DFT results

PET-OMat-S (machine-learned potential) gives galena (PbS) [Fm-3m] (started as Pmmn) an energy relative to the rock-salt phase of 0.31 meV per atom.
PET-OMat-S (machine-learned potential) gives zinc-blende SiGe [F-43m] (at 0.5 GPa) a volume per atom of 21.8 Å³ per atom.
LDA gives hexagonal lanthanum(III) oxide (-3.6% strain along [0001], no Poisson relaxation) (remark: doubtful) a directional harmonic mean hole mass ⟨1/m$_{h}$*⟩⁻¹ of 1.666 m_0.
LDA predicts that the Sc-Ag-Mg compound ScAg$_{2}$Mg [Fm$\bar{3}$m] has a volume per atom of 17.7 Å³ per atom.
PBEsol gives AlBN$_{2}$ [P3m1] a Voigt–Reuss–Hill shear modulus of 141.5 GPa, a polycrystalline Young's modulus (Hill) of 357.7 GPa, a c$_{11}$ of 434.0 GPa, a c$_{12}$ of 161.9 GPa and a c$_{13}$ of 114.5 GPa.
mBJ gives CdZn2SSe2 [I-4m2] (on the lattice of MgZn2SSe2) a directional harmonic mean hole mass ⟨1/m$_{h}$*⟩⁻¹ of 0.445 m_0.
revPBE+D3(BJ) gives CsAuBr3 [I4/mmm] (on the lattice of CsAuI3) a m$_{e}$* of 0.47 m_0.
HSE06 gives Al$_{4}$As$_{3}$Sb [P3m1] a computed lowest direct band-gap energy E$_{dir}$ of 1.201 eV.
LDA gives scandium gallium nitride (ScGaN$_{2}$) [R$\bar{3}$m] (+1% biaxial strain parallel to (0001)) a computed energy band gap of 1.35 eV.
r2SCAN gives the Nb-W compound NbW [Pm$\bar{3}$m] (superlattice period 1 + 1) a DOS near E$_{F}$ (about ±0.4 eV) of 0.632 states/eV per atom, a directionally averaged bare plasma frequency of 8.208 eV and a directionally averaged resistivity–mean free path product of 6.936 10⁻¹⁶ Ω m².
rev-vdW-DF2 gives Re (rhenium) [Fm$\bar{3}$m] a DOS near E$_{F}$ (about ±0.2 eV) of 0.859 states/eV per atom, an average electron speed at the Fermi level of 7.354 10⁵ m/s, a Voigt–Reuss–Hill shear modulus of 191.2 GPa, a polycrystalline Young's modulus (Hill) of 491.0 GPa, a c$_{11}$ of 574.7 GPa and a c$_{12}$ of 280.7 GPa. Experiment gives Re (P63/mmc) a shear modulus of 178 GPa. Experiment gives Re (hcp, P63/mmc) a Young's modulus of 463 GPa.
PBEsol gives the Ag-Ir compound AgIr$_{3}$ [Pm$\bar{3}$m] a DOS near E$_{F}$ (about ±0.4 eV) of 1.485 states/eV per atom, a Voigt–Reuss–Hill shear modulus of 117.6 GPa, a polycrystalline Young's modulus (Hill) of 312.0 GPa, a maximum phonon frequency at Γ (simulation cell) of 216.6 cm^-1, an enthalpy of mixing ΔH$_{mix}$ with respect to pure Fm$\bar{3}$m iridium and Fm$\bar{3}$m silver of 475.1 meV per atom and a Poisson's ratio ν$_{H}$ in the Hill approximation of 0.327.
MACE-MPA-0 (machine-learned potential) predicts that AlH$_{3}$ (aluminium hydride) [R$\bar{3}$c] (+2% biaxial strain parallel to (10$\bar{1}$0)) has an E$_{strain}$ of 2.593 meV per atom and an average in-plane stress (σ$_{xx}$ + σ$_{yy}$)/2 (tensile > 0) of 2.223 GPa.
LDA predicts that kotulskite (palladium monotelluride) [P6$_{3}$/mmc] (remark: without LO-TO splitting) has a highest phonon wavenumber at q = 0 (without LO–TO splitting) of 191 cm^-1.
PBE gives KSe$_{3}$Br [R3m] (remark: doubtful) a directional harmonic mean hole mass ⟨1/m$_{h}$*⟩⁻¹ of 2.224 m_0.
LDA predicts that NaYS2 [R-3m] has a Voigt–Reuss–Hill shear modulus of 34.75 GPa, a polycrystalline Young's modulus (Hill) of 85.80 GPa, a c$_{11}$ of 120.5 GPa, a c$_{12}$ of 31.95 GPa and a c$_{13}$ of 29.48 GPa.